Computed values

When HfAgPtZn (space group I-4m2) is calculated with PBEsol, the atomic volume is 16 Å3/atom.
We ran r2SCAN on MnFeCoSi (space group F-43m) and found that its largest single-site spin moment (m_max) is 2.888 Bohr magnetons. Experiment gives it an ordered moment of 2.22 μB (polycrystal, for Mn, 295 K, XMCD sum rules).
We ran PBEsol on ZnCd2C3N6 (space group C2/m) (+2% biaxial strain in the (010) plane) (remark: without LO-TO splitting) and found that its highest optical phonon frequency at Γ is 2004 1/cm.
When CsCuCdSe2 (space group Cmme) is calculated with PBEsol, the CBM effective mass is 0.25 m_0.
We ran PBEsol on Pd2AuIn (space group P4/mmm) and found that its enthalpy of formation is -0.5 eV/atom.
We ran r2SCAN on CsGaSe2 (space group C2/c) and found that its hole eff. mass (directional harmonic avg.) is 1.538 m_0.
We ran r2SCAN on CoPdCu2In (space group P3m1) (remark: not the ground state) and found that its density of states within about 0.2 eV of the Fermi energy is 0.508 states/eV per atom, its spin polarisation in the vicinity of the Fermi level is -30.67 % and its largest single-site spin moment (m_max) is 1.949 Bohr magnetons.
When K2H2Te (space group C2/c) is calculated with PBEsol, the enthalpy of formation is -0.6 eV/atom.
When SnBr2 (space group C2/m) (+1.5% uniaxial strain along [100], other dimensions held) is calculated with rVV10, the calculated bandgap is 1.7 eV. As measured, unstrained SnBr2 (Pnma) has a band gap of 3.4 eV (powder, 300 K, diffuse reflectance).
When Fe4PdPt3 (space group I4/mmm) is calculated with r2SCAN, the atomic volume is 14 Å3/atom.
When RbK2NaBr4 (space group P2/m) is calculated with GW (G0W0 from r2SCAN), the calculated Eg^dir is 7.040 eV.
When BaCu2GeS3Se (space group P1) (+1% biaxial strain in the (100) plane) is calculated with PBEsol, the calculated bandgap is 0.8 eV.
When Cu2Al2SeSTe2 (space group C2) (+3% uniaxial strain along [010]) is calculated with r2SCAN, the longest center-to-vertex distance in the Te coordination polyhedron is 2.605 Å and the strain averaged over the two transverse directions is -1.032 %.
We ran HSE12 on Mg2LaAs2 (space group P-3m1) and found that its calculated bandgap is 0.0 eV.
We ran r2SCAN on SrInF6 (space group Fm-3m) (on the lattice of CaInF6) (remark: without LO-TO splitting) and found that its highest optical phonon frequency at Γ is 577 1/cm.
When Al2GeTe (space group I-42d) (+0.75% shear strain between [100] and [001]) is calculated with PBEsol, the lowest ω_opt(Γ) (< 0 if imaginary) is 65.89 1/cm.
When PdNi2AgSn2 (space group Cmmm) (+0.8% biaxial strain in the (100) plane) is calculated with HSE12s, the atomic volume is 18 Å3/atom.
When Ta5Ni (space group C2/m) is calculated with r2SCAN, the lowest ω_opt(Γ) (< 0 if imaginary) is 102.2 1/cm.
We ran PET-OMAD-S (machine-learned potential) on CdHg3ZnSe5 (space group Imm2) and found that its atomic volume is 27 Å3/atom.
We ran HSE06 on full-Heusler Co2MnSb and found that its density of states within about 0.2 eV of the Fermi energy is 0.202 states/eV per atom, its spin polarisation in the vicinity of the Fermi level is 44.10 % and its largest single-site spin moment (m_max) is 3.870 Bohr magnetons.
When Fe3Co4Ge (space group P4/mmm) (at 2 GPa) is calculated with PBEsol, the density of states within about 0.2 eV of the Fermi energy is 0.778 states/eV per atom, the spin polarisation in the vicinity of the Fermi level is -52.75 % and the largest single-site spin moment (m_max) is 2.802 Bohr magnetons.
When Ga2PSb (space group C2/m) is calculated with HSE06 (remark: without LO-TO splitting), the highest optical phonon frequency at Γ is 177 1/cm.
We ran PET-MAD-S 1.6 (machine-learned potential) on CuAgHgSnS4 (space group I-4) (+1.5% biaxial strain in the (001) plane) and found that its E(ε) − E(0) is 1.630 meV atom⁻¹ and its direction-averaged in-plane stress σip (positive for tension) is 0.762 GPa.
When TlFeB2O6 (space group R-3) (on the lattice of InFeB2O6) is calculated with DSH, the net magnetization is 0.5 μB/atom.